r2SCAN run on RbCd(CO₃)F (P6̄m2, No. 187) finished: mean atomic volume = 14.6 Å^3/atom; vs experiment: RbCd(CO3)F (P-6c2): volume = 15.23 Å³/atom (293 K, diffraction)
PBEsol run on Pd₂Cu₂Zn₃Sn (R3̄m, No. 166) finished: formation enthalpy = -0.28 eV atom⁻¹
r2SCAN run on Pt₂GeSiTe₂ (P2₁, No. 4) finished: net spin moment = 0.00 Bohr magnetons per atom
r2SCAN+rVV10 run on Be(BF4)F (Cc) finished: crystal density = 2.41 g/cm^3, cohesive energy (E_coh) = 5.31 eV atom⁻¹
r2SCAN run on Cs₂Ni₃S₄ (P6₃/mmc, No. 194) finished: crystal density = 4.19 g/cm^3, ΔE vs. competing phases = -107 meV per atom, cohesive energy (E_coh) = 3.92 eV atom⁻¹
r2SCAN+D4 run on HfSbI (Pmmn) finished: formation enthalpy = -0.65 eV atom⁻¹
r2SCAN run on BaHfN₂ (P4/nmm, No. 129) finished: formation enthalpy = -1.57 eV atom⁻¹
HSE06 run on Cu₃PS₄ (I4̄2m, No. 121) finished: theoretical energy gap = 2.13 eV
r2SCAN+rVV10 run on CsUO3Cl (P21/m) finished: formation enthalpy = -2.96 eV atom⁻¹
r2SCAN run on Mg₂Ga₂O₅ (P2₁, No. 4) finished: formation enthalpy = -2.41 eV atom⁻¹
r2SCAN run on Pd3Be2 (I4/mmm) finished: net spin moment = 0.00 Bohr magnetons per atom
r2SCAN, on the structure from PBEsol run on KLi2BO3 (Amm2) finished: high-frequency dielectric constant calculated with r2SCAN = 2.16
r2SCAN, averaged at 300 K run on TlIn₃Br₄ (Pmm2, No. 25) finished: avg. m_h* = 0.37 m₀
r2SCAN run on LiMgPdPt (F4̄3m, No. 216) finished: phonon-limited resistivity at 300 K along the most conductive direction (r2SCAN) = 2.89 μΩ cm, maximum-to-minimum directional resistivity ratio from the r²SCAN functional = 1, Ziman resistivity ρ_e-ph at T = 77 K (r²SCAN) = 0.53 μΩ cm, temperature coefficient of the phonon-limited resistivity at 300 K in r2SCAN = 0.37 % per K, τ_Drude (300 K, r2SCAN) = 34.9 fs, r2SCAN plasma frequency = 6.96 eV
HSE06 run on BN (Cmme, No. 67) finished: theoretical energy gap = 4.36 eV; vs experiment: BN (hexagonal, P63/mmc): band gap = 6.4 eV (approximate)
PBEsol run on Pd₃Pb₂Se₂ (R3̄m, No. 166) finished: constant-volume pressure rise per kelvin at 300 K from DFT-PBEsol = 3.36 MPa/K
r2SCAN run on K₂Ta₂WO₉ (P3m1, No. 156) finished: net spin moment = 0.00 Bohr magnetons per atom
r2SCAN run on PbO (P4/nmm, No. 129) finished: crystal density = 8.74 g/cm^3, ΔE vs. competing phases = -196 meV per atom, cohesive energy (E_coh) = 4.08 eV atom⁻¹; vs experiment: density = 9.14 g/cm³ (litharge, tetragonal, specific gravity), cohesive energy = 3.4214 eV per atom (red, 0 K)
r2SCAN run on Sr₃CdZn₅O₉ (Cc, No. 9) finished: max. thickness-shear k² = 24.1 %, highest e31,f of a substrate-clamped film = 1.66 C/m², maximum piezoelectric energy-harvesting FOM (e31,f)²/(ε_0ε_r) = 22.7 GPa
rev-vdW-DF2 run on CsCuO (Cmcm, No. 63) finished: mean atomic volume = 25.9 Å^3/atom; vs experiment: volume = 25.60 Å³/atom (diffraction)
r2SCAN+rVV10 run on SrMg₂Sn₂ (P4/nmm, No. 129), wavelength: 633, thickness: 10 finished: yellowness (b*) = -9, C* value in CIELAB colour space = 9, solar absorptance of a flat surface = 48 %, luminous transmittance in daylight (10 nm film) = 21 %, width of the photon-energy interval showing hyperbolic behaviour = 0.92 eV, variation of reflectance R with polarisation at 633 nm = 17 points
r2SCAN+rVV10 run on Pb2ThGe2O8 (C2/m) finished: net spin moment = 0.00 Bohr magnetons per atom
PBEsol run on Nb₃Re (P4/mmm, No. 123) finished: formation enthalpy = -0.17 eV atom⁻¹
r2SCAN run on Pd₃Pb (Pm3̄m, No. 221) finished: signed spin polarisation of the current (majority +, minority −) = 0.0 %
r2SCAN+rVV10 run on NaIrS₂ (R3̄m, No. 166) finished: theoretical energy gap = 1.34 eV
HSE06 run on K₂TiP₂ (Ibam, No. 72) finished: theoretical smallest direct gap = 1.09 eV
r2SCAN, for the best-conducting or the mean polarisation run on Ti₂SbP (P6₃/mmc, No. 194) (remark: above a zero of ε1 at 0.32 eV that is too damped to count) finished: energy of the first plasmon for the polarisation of highest conductivity or averaged over polarisations = 18.82 eV
r2SCAN+rVV10 run on TlGaSe2 (I4/mcm) finished: electron effective mass = 0.37 m₀
r2SCAN run on CdTiO₃ (Pna2₁, No. 33) finished: mean atomic volume = 11.0 Å^3/atom; vs experiment: volume = 11.03 Å³/atom (diffraction)
r2SCAN+rVV10 run on SnSO₄ (Pnma, No. 62) finished: net spin moment = 0.00 Bohr magnetons per atom
r2SCAN+rVV10 run on SrCaIBr₃ (P2₁, No. 4) finished: ε_s = 8.0
r2SCAN run on corundum-type Co₂O₃ finished: clamped-ion dielectric permittivity ε(∞) = 12.29, min ω_opt(Γ) = 283 1/cm, frequency of the highest optical mode at the Γ point (LO–TO splitting included) = 701 1/cm, mean polar phonon frequency = 570 1/cm